How well do first-principles methods describe Ca2NI (R-3m)?

Lattice constant a: calculated: GGA-PBEsol 3.761 Å | lab: 3.809 Å
Lattice constant c: calculated: GGA-PBEsol 21.64 Å | lab: 21.795 Å